Calculated properties

TlRhSnBr6 (P3) / HSE06 / theoretical smallest direct gap: 2.53 eV
Sr2YTaO6 (R-3) / r2SCANh / theoretical smallest direct gap: 5.35 eV / crystal density: 6.38 g cm⁻³ / formation energy ΔEcp relative to the most competing phases: 10 meV per atom; vs experiment: Sr2YTaO6 (P21/c): optical gap 4.7 eV (at room temperature, from the onset of optical absorption)
bismuth oxide fluoride (BiOF) (P3121) / PBE / theoretical smallest direct gap: 2.28 eV; vs experiment: BiOF (P4/nmm): band gap 3.64 eV (optical gap)
Lu2Bi2O5Se (I-4m2) / HSE06+D3 / theoretical smallest direct gap: 2.13 eV / crystal density: 9.65 g cm⁻³
MgGe2Se3 (P-3m1) / r2SCAN / theoretical smallest direct gap: 0.70 eV
double perovskite Cs2BiCuBr6 / HSE06 / theoretical smallest direct gap: 2.80 eV
CdInGaTe4 (I-4) / HSE06 / theoretical smallest direct gap: 1.82 eV / crystal density: 5.46 g cm⁻³ / formation energy ΔEcp relative to the most competing phases: 3 meV per atom
Na2Li3B5O10 (P21/c) / HSE06 / theoretical smallest direct gap: 7.16 eV
Na3WN3 (Pc) / HSE06 / theoretical smallest direct gap: 2.89 eV
CaLu2ZrN4 (Fmm2) / HSE06 / theoretical smallest direct gap: 1.55 eV
YGe2SbSe6 (R3) / rev-vdW-DF2 / theoretical smallest direct gap: 1.40 eV
Li11Sr2N5 (Cmmm) / HSE06 / theoretical smallest direct gap: 1.94 eV
RbVO3 (P21/m), no spin / r2SCAN / theoretical smallest direct gap: 3.41 eV; vs experiment: RbVO3 (Pbcm): band gap 3.1 eV (powder, 295 K, diffuse reflectance)
NaCu3ZrS4 (P-43m) / HSE06 / theoretical smallest direct gap: 3.17 eV
Ba2PtTiSe6 (P-3m1) / HSE06 / theoretical smallest direct gap: 0.95 eV
Mg7Si2O8(OH)6 (P63) / r2SCAN / theoretical smallest direct gap: 5.79 eV
NaGa3Te5 (P1) / HSEsol / theoretical smallest direct gap: 1.85 eV / crystal density: 5.05 g cm⁻³
Tl4SnS4 (P-421c) / HSE06 / theoretical smallest direct gap: 1.82 eV; vs experiment: Tl4SnS4 (P21/c): band gap 2.0 eV
FeScNbO6 (P1) / r2SCAN+U / theoretical smallest direct gap: 1.31 eV
LiMn2AsS (P4/nmm) / r2SCAN / theoretical smallest direct gap: 1.57 eV
Pb2HfTiO6 (P4mm) / r2SCANh / theoretical smallest direct gap: 3.23 eV / crystal density: 9.14 g cm⁻³ / formation energy ΔEcp relative to the most competing phases: 34 meV per atom
Na2AgFeF6 (Fm-3m) / r2SCAN+U / theoretical smallest direct gap: 1.82 eV
LuAsO4 (I41/a) / HSE06 / theoretical smallest direct gap: 5.87 eV
TiCCl4F4 (P-1) / r2SCAN+rVV10 / theoretical smallest direct gap: 3.39 eV